First-principles data

tetragonal Cs₂GeCl₂At₂ (space group No. 139) by HSE06 hybrid DFT -> average volume per atom 41.3 Å3/atom
monoclinic NbHfS₄ (space group No. 12) by r2SCAN+D3(BJ) -> average volume per atom 20.6 Å3/atom
cubic AlAgNiTa (space group No. 216) by DFT-LDA -> average volume per atom 14.2 Å3/atom
hexagonal AgSrAs (space group No. 194) by DFT (PBEsol) -> average volume per atom 24.1 Å3/atom; vs experimental value: volume = 24.55 Å³/atom (diffraction)
orthorhombic Co₂Ti₃Si₃ (space group No. 63), [010] axis strained uniaxially by +1.2% by r2SCAN meta-GGA -> average volume per atom 13.5 Å3/atom
Hf3TiC2S2 (space group P-3m1), P-3m1 order with 5% unlike pairs by PET-MAD-S 1.6 (machine-learned potential) -> average volume per atom 14.3 Å3/atom
trigonal Nb₄Sr₂Ba₃O₁₅ (space group No. 156) by r2SCAN meta-GGA -> average volume per atom 14.0 Å3/atom
trigonal ZnPb₃S₂Se₂ (space group No. 156) by vdW-DF (remark: doubtful: it relaxed to a cell whose proportions differ from the given one's by over 8%) -> average volume per atom 34.0 Å3/atom
PdAu2Zn2 (space group R-3m) by PET-OMat-S (machine-learned potential) -> average volume per atom 16.0 Å3/atom
monoclinic SnSc₄Te₄ (space group No. 12) by PET-OMAD-S (machine-learned potential) -> average volume per atom 26.9 Å3/atom
ZnCuSi2O6 (space group R3) by r2SCAN meta-GGA -> average volume per atom 8.9 Å3/atom
monoclinic Hg₃Sn₂Se₂Te₃ (space group No. 12) by PET-OMat-S (machine-learned potential) -> average volume per atom 28.7 Å3/atom
germanium disulphide-II by PET-MAD-S 1.6 (machine-learned potential) -> average volume per atom 24.3 Å3/atom; vs experimental value: volume = 22.88 Å³/atom (diffraction)
tetragonal AlCuFe₂C (space group No. 123) by PET-OMat-S (machine-learned potential) -> average volume per atom 10.8 Å3/atom
delafossite CuLaO₂ (space group No. 166), biaxial ε∥ = -1.5%, (112̄0) plane by r2SCAN meta-GGA -> average volume per atom 17.8 Å3/atom; vs experimental value: unstrained CuLaO2 (R-3m): volume = 18.10 Å³/atom (diffraction)
MnNi2 (space group C2/m), +2.25% uniaxial strain along [010] by PET-OMat-S (machine-learned potential) -> average volume per atom 10.8 Å3/atom
NaLi3Nb4O12 (space group Im-3m) by r2SCAN+rVV10 -> average volume per atom 12.1 Å3/atom
rhombohedral AlZnCoBa (space group No. 160), biaxial ε∥ = +1.5%, (112̄0) plane by CHGNet 0.3.0 (machine-learned potential) -> average volume per atom 23.6 Å3/atom
tetragonal LaKCl₄ (space group No. 123) by PET-MAD-S 1.6 (machine-learned potential) -> average volume per atom 29.2 Å3/atom
monoclinic C₆H₁₄N₂ (space group No. 14), biaxial ε∥ = +0.75%, (001) plane by r2SCAN+D3(BJ) -> average volume per atom 7.6 Å3/atom; vs experimental value: unstrained C6H14N2 (P21/c): volume = 8.56 Å³/atom (170 K, diffraction)
tetragonal Al₃Cu₂Ni₂ (space group No. 107), biaxial ε∥ = -2.4%, (001) plane by r2SCAN+rVV10 -> average volume per atom 11.8 Å3/atom
tetragonal NiRu₂W₃ (space group No. 123) by HSE06 hybrid DFT -> average volume per atom 14.1 Å3/atom
tetragonal Co₃YSr₂O₈ (space group No. 140) by PBE+U -> average volume per atom 12.3 Å3/atom
zircon-type ScPO4 (space group I41/amd) by DFT (PBEsol) -> average volume per atom 10.5 Å3/atom; vs experimental value: volume = 10.50 Å³/atom (diffraction)